First-principles data

compound & space group & method & formation energy [eV/atom] & measured \\
\hline
BaMn(SeO$_{4}$)$_{2}$ & R$\bar{3}$ & r²SCAN+U & -1.6 & - \\
pyrochlore Gd$_{2}$Ir$_{2}$O$_{7}$ & - & r²SCAN & -2.2 & - \\
PbTiO$_{3}$ & R$\bar{3}$ & r²SCAN+rVV10 & -2.6 & PbTiO3 (P4mm): formation enthalpy = -1194 kJ/mol (298 K, Kubaschewski's thermochemical tables) \\
Mg$_{2}$AlCr$_{3}$S$_{8}$ & R$\bar{3}$m & r²SCAN & -1.3 & - \\
Pb$_{3}$Ti$_{2}$O$_{7}$ & I4/mmm & r²SCAN & -2.3 & - \\
Mg$_{2}$SnSiP$_{4}$ & I$\bar{4}$ & r²SCAN & -0.5 & - \\
Ce$_{2}$MnN$_{3}$ & Immm & r²SCAN & -1.5 & formation enthalpy = -928 kJ/mol (oxide-melt drop solution calorimetry) \\
YbAgO$_{2}$ & R$\bar{3}$m & r²SCAN & -2.2 & - \\
BaHfV$_{2}$O$_{8}$ & P$\bar{3}$m1 & r²SCAN & -3.1 & - \\
Tb$_{2}$S$_{3}$ & Pnma & r²SCAN & -2.4 & - \\
Na3Sn2ClF6 & R-3c & r²SCAN & -2.6 & - \\
Sn$_{2}$Nb$_{2}$O$_{7}$ & C2/m & r²SCAN & -2.3 & - \\